Calculated properties

AM05 predicts that NiIn2 in Fm-3m (remark: without LO-TO splitting) has a highest phonon wavenumber at q = 0 (without LO–TO splitting) of 177 cm-1.
DFT (PBE) predicts that IrPtGeSi in No. 31 has a volume per atom of 15.6 Å^3/atom.
DFT (PBEsol) predicts that lead(II) zirconate in No. 99 ((100) biaxial strain, ε = +2.4%) (remark: doubtful) has a directionally averaged hole effective mass (harmonic mean) of 0.557 m0.
DFT (PBE) predicts that ordered Hf<sub>0.4</sub>Zr<sub>0.6</sub>O<sub>2</sub> in No. 166 (pressure: 10 GPa) has a dilatation ΔV/V of -3.737 %.
MACE-MPA-0 (machine-learned potential) predicts that Zn<sub>2</sub>CdSnO<sub>4</sub> (zinc cadmium tin oxide) in No. 99 has a lowest zone-center optical phonon frequency (negative if imaginary) of -130.3 cm-1.
PET-OMat-S (machine-learned potential) gives sodium ferrite in No. 12 ((001) biaxial strain, ε = -0.75%) a volume per atom of 10.9 Å^3/atom. Measurements on unstrained NaFeO2 (Pna21) find a volume of 13.60 Å³/atom (diffraction).
DFT (PBEsol) gives Ge3Si3N8 in Pm (at 2 GPa) a unit cell dimension a of 7.788 Å, a cell length b of 2.986 Å, a lattice parameter c of 7.819 Å, a density of 4.353 g cm⁻³, a mean nearest-neighbour (NN) spacing of 1.757 Å and a minimum first-shell coordination distance d<sub>min</sub> of Ge of 1.807 Å.
rev-vdW-DF2 gives ordered GeS<sub>0.5</sub>Se<sub>0.5</sub> in No. 31 a unit cell dimension a of 3.792 Å, a cell length b of 10.83 Å, a lattice parameter c of 4.337 Å, a density of 4.779 g cm⁻³, a mean nearest-neighbour (NN) spacing of 2.511 Å and a minimum first-shell coordination distance d<sub>min</sub> of S of 2.439 Å.
DFT (PBEsol) predicts that BaNbMnAs<sub>2</sub> (barium niobium manganese arsenide) in No. 119 has a unit cell dimension a of 3.977 Å, a lattice parameter c of 13.74 Å, a density of 6.648 g cm⁻³ and a mean nearest-neighbour (NN) spacing of 2.708 Å.
DFT (PBE) gives ordered Hf<sub>0.5</sub>Zr<sub>0.5</sub>O<sub>2</sub> in No. 65 (uniaxial [001] strain of +3%) a unit cell dimension a of 6.828 Å, a cell length b of 6.845 Å, a lattice parameter c of 3.342 Å, a density of 7.095 g cm⁻³, a mean nearest-neighbour (NN) spacing of 2.098 Å and a minimum first-shell coordination distance d<sub>min</sub> of Zr of 2.110 Å.
PBE+D3(BJ) gives WNbS<sub>3</sub>Te in No. 156 a volume per atom of 19.2 Å^3/atom.
HSE06 hybrid DFT predicts that TiZrSrBaO<sub>6</sub> in No. 25 (uniaxial [001] strain of -1.5%) has a theoretical bandgap energy of 3.92 eV.
DFT (PBEsol) predicts that Na<sub>3</sub>AgO (sodium silver oxide) in No. 221 (remark: doubtful) has an ε(0) of 14.0.
rVV10 predicts that GeInSbTe4 in No. 160 (same cell size and shape as GeBiSbTe4) has a mean nearest-neighbour (NN) spacing of 3.026 Å and a mean bond length between the In site and its 6 nearest neighbours of 3.150 Å.
DFT (PBEsol) predicts that CuAu-type copper indium disulfide has an E<sub>form</sub> of -0.51 eV per atom. Measurements on CuInS2 (I-42d) find a formation enthalpy of -222 kJ/mol (give or take 0.034, from 902 to 1,110 K, by Knudsen-cell mass spectrometry).
DFT (PBEsol) gives vacancy-ordered double perovskite potassium hexabromostannate(IV) in No. 225 (+1.5% biaxial strain parallel to (001), zero out-of-plane strain) a mean nearest-neighbour (NN) spacing of 2.867 Å, a minimum first-shell coordination distance d<sub>min</sub> of Sn of 2.611 Å and a d<sub>max</sub> from Sn to its first coordination shell of 2.618 Å.
DFT-LDA gives BaSrSi4 in P2/m a DOS near E<sub>F</sub> (about ±0.2 eV) of 0.269 states/eV per atom.
SevenNet-l3i5 (machine-learned potential) predicts that ordered Ge<sub>0.5</sub>Si<sub>0.5</sub>O<sub>2</sub> in No. 65 has a volume per atom of 8.8 Å^3/atom.
PBEsol+U gives ordered Mg<sub>0.6</sub>Cd<sub>0.4</sub>O in No. 139 a volume per atom of 11.2 Å^3/atom.
DFT (PBEsol) gives ordered Sc<sub>0.75</sub>Al<sub>0.25</sub>N in No. 166 (uniaxial [0001] strain of -2.4%) a volume per atom of 10.3 Å^3/atom.
DFT (PBE) gives ordered Hf<sub>0.75</sub>Ti<sub>0.25</sub>O<sub>2</sub> in No. 123 a volume per atom of 10.7 Å^3/atom.
DFT (PBEsol) predicts that AuCdGe<sub>8</sub> (gold cadmium germanide) in No. 65 (remark: doubtful) has a lattice parameter c of 6.160 Å.
DFT (PBEsol) predicts that intermetallic LaZn in No. 221 has a unit cell dimension a of 3.688 Å, a density of 6.761 g cm⁻³ and a mean nearest-neighbour (NN) spacing of 3.194 Å. Measurements on it find a = 3.76 Å (diffraction).
WC gives NaBiZr<sub>2</sub>O<sub>6</sub> (sodium bismuth zirconium oxide) in No. 123 an electron band mass of 0.42 m0.